Calculated properties

Sn3ZnO4 in Amm2, no. 38, -2% (001) biaxial strain
functional: HSE06+D3
volume per atom: 16.8 A^3/atom

BaSrMg2 in P4/mmm
functional: HSE06
lowest zone-center optical phonon frequency (negative if imaginary): 43.24 cm^-1

Pd3Zn in Pmmm, no. 47
functional: vdW-DF-cx
remark: doubtful: the average over energy may be far from the value at the Fermi level itself, and can even change the other way
average DOS within approximately ±0.2 eV of the Fermi level: 0.937 states/eV per atom

CoNi3Cu2 in P3m1, no. 156
functional: TASK
average DOS within approximately ±0.2 eV of the Fermi level: 0.861 states/eV per atom
spin polarization near the Fermi level: -68.94 %
max. atomic spin moment ms: 1.966 μB

tetragonal yttrium dicarbide in I4/mmm, no. 139, +1% (001) biaxial strain
functional: HISS
theoretical bandgap: 0.00 eV
measured: unstrained YC2 (I4/mmm): band gap = 0 eV (a metal, no gap)

NiAl2 in P-62m, no. 189
functional: HSE03
volume per atom: 13.3 A^3/atom

W3Mo in Fm-3m
functional: GGA-PBEsol
room-temperature resistivity: 5.8 μΩ·cm

Cu3Ge (tricopper germanide) in I4/mmm, no. 139
functional: GGA-PBEsol
volume per atom: 12.2 A^3/atom

Pb4SnSTe4 in R-3m, no. 166, +2% biaxial strain parallel to (10-10), zero out-of-plane strain
functional: PET-OMAD-S (machine-learned potential)
strain energy per atom: 7.245 meV per atom
mean biaxial stress (tension positive): 1.788 GPa

ordered Ca2Si0.5Ge0.5 in R-3m, no. 166
functional: r²SCAN
volume per atom: 30.8 A^3/atom

Ti2O (dititanium monoxide) in P42/mnm, no. 136
functional: r²SCAN
c-axis resistivity–mean free path product: 11.30 10⁻¹⁶ Ω m²

MgLaCu2 in P63/mmc, no. 194
functional: HSE06
average DOS within approximately ±0.2 eV of the Fermi level: 0.629 states/eV per atom

L21 NbRu2Al, +1.6% [001] uniaxial strain
functional: rMS-RPBEl
volume per atom: 14.7 A^3/atom
measured: unstrained NbRu2Al (Fm-3m): volume = 14.43 Å³/atom (diffraction)

YNbO4 (yttrium orthoniobate) in P2/c, no. 13, at p = 2.5 GPa
functional: r²SCAN
remark: without LO-TO splitting
highest Γ-point phonon frequency: 812 cm^-1
measured: YNbO4 (M fergusonite (monoclinic), C2/c) at ambient pressure: highest zone-centre phonon = 815 cm⁻¹ (powder, Raman-active modes only, Raman spectroscopy)

NaLiZrSe3 in C2/m
functional: HLE16
hole effective mass (harmonic mean over directions): 0.582 m_0

SiAs (silicon monoarsenide) in R-3m, no. 166
functional: LDA
remark: doubtful: the gap is so narrow that the bands may be crossed or inverted
theoretical bandgap: 0.08 eV
measured: SiAs (C2/m): band gap = 1.45 eV (powder, diffuse reflectance)

Sb2TlO4F in C2/m, no. 12
functional: SevenNet-0 (machine-learned potential)
lowest zone-center optical phonon frequency (negative if imaginary): 36.14 cm^-1

NaLi3Br4 in Pm-3m
functional: PET-OMAD-S (machine-learned potential)
compression modulus: 28 GPa

ScInSe2 in P63/mmc, no. 194
functional: HSE03
remark: without LO-TO splitting
highest Γ-point phonon frequency: 299 cm^-1

LaAlTe2 in Pm, no. 6, -1.2% [001] uniaxial strain
functional: HSE06
lattice parameter a: 4.479 Å
unit cell dimension b: 4.420 Å
length of lattice vector c: 6.245 Å
ρ: 6.023 g/cm3
⟨dNN⟩: 2.856 Å
shortest Al–X distance (X in the first shell): 2.668 Å

BaHCl2 in P2/m, no. 10
functional: N12
remark: doubtful
hole effective mass (harmonic mean over directions): 1.306 m_0

Au2Al in Fm-3m, no. 225
functional: r²SCAN
room-temperature resistivity: 5.8 μΩ·cm
measured: Au2Al (phase not stated): resistivity = 13.1 μΩ cm

CuNiGaAl in P4mm, no. 99
functional: HSE06
ΔEf: -0.38 eV/atom

TiMo3C2N2 in P-3m1, no. 164
functional: LDA
average DOS within approximately ±0.2 eV of the Fermi level: 0.429 states/eV per atom